Task: estimate the PBEsol result for Sn2GePb [I-42d].
Answer: density of states within about 0.2 eV of the Fermi level 0.109 states/eV per atom

Q: What does revTPSS give for A15 Mo3Si (+3% biaxial strain in the (001) plane)?
A: The reflectance at 589 nm is 60.09 %, the refractive index at 589 nm is 4.459, the extinction coefficient at 589 nm is 3.858, the refractive index at 193 nm is 1.580 and the extinction coefficient at 193 nm is 2.825.

Q: What does PET-OMat-S (machine-learned potential) give for Co3Fe2Pt [#164] (+1.2% uniaxial strain along [0001])?
A: The volume is 12.2 Å³/atom.

Task: estimate the HSE06+D3 result for C6H3Cl3 [#15] (-2.4% biaxial strain in the (001) plane).
Answer: lattice constant a 9.338 Å, lattice constant b 11.03 Å, lattice constant c 7.310 Å, density 1.683 g/cm³, mean distance to the nearest neighbour 1.315 Å and shortest distance from H to its first shell of neighbours 1.081 Å

Task: estimate the PET-MAD-S 1.6+D3(BJ) (machine-learned potential) result for C30H12O4 [#2] (at 4 GPa).
Answer: volume 8.1 Å³/atom
Experimentally, C30H12O4 (P-1) at ambient pressure has a volume of 9.64 Å³/atom (100 K, diffraction).

Q: What does GW (G₀W₀@HSE06) give for B4P3As [I-42m] (-3% uniaxial strain along [001], other dimensions held)?
A: The calculated smallest direct gap is 1.776 eV.

Task: estimate the MS2 result for Hg3GeO4 [P1].
Answer: calculated band gap 2.00 eV

Task: estimate the HSE06 result for CoTaTiW [#216].
Answer: elastic constant C44 88.71 GPa, Poisson's ratio (Hill average) 0.290, longitudinal speed of sound in a polycrystal 5.268 km/s, transverse speed of sound in a polycrystal 2.867 km/s and elastic Debye temperature 386.6 K

Task: estimate the r2SCAN result for Mn2MoN [#187].
Answer: net magnetic moment 0.95 μB/atom

Q: What does SCAN give for GaMn2Ta [#123]?
A: The formation energy is -0.17 eV/atom.

Q: What does SevenNet-0 (machine-learned potential) give for alpha2-AlTi3 (-2.4% biaxial strain in the (10-10) plane)?
A: The volume is 16.4 Å³/atom.
In the lab, unstrained AlTi3 (P63/mmc) shows a volume of 16.72 Å³/atom (300 K, diffraction).

Q: What does r2SCAN give for Ni6Rh3TaV2 [#12] (+1.5% biaxial strain in the (100) plane)?
A: The lattice constant a is 8.941 Å, the lattice constant b is 5.190 Å, the lattice constant c is 6.416 Å, the density is 10.53 g/cm³, the mean distance to the nearest neighbour is 2.549 Å and the shortest distance from Ta to its first shell of neighbours is 2.584 Å.

Q: What does PBEsol give for SrAg4Ge3 [P4/mmm]?
A: The bulk modulus is 78 GPa.

Q: What does HSE06 give for MgMnMo2O8 [#3] (+1% biaxial strain in the (010) plane)?
A: The largest spin moment on one atom is 4.549 μB, the energy relative to the unstrained cell is 1.597 meV/atom and the mean in-plane stress, positive in tension is 2.547 GPa.

Task: estimate the r2SCAN result for Al2NiRu [#123].
Answer: density of states within about 0.2 eV of the Fermi level 0.332 states/eV per atom and mean Fermi velocity 5.497 10⁵ m/s

Task: estimate the r2SCAN result for SSnZn [#156] (on the lattice of HgSnS).
Answer: mean distance to the nearest neighbour 2.726 Å and mean distance from the Zn site to its 6 nearest neighbours 2.829 Å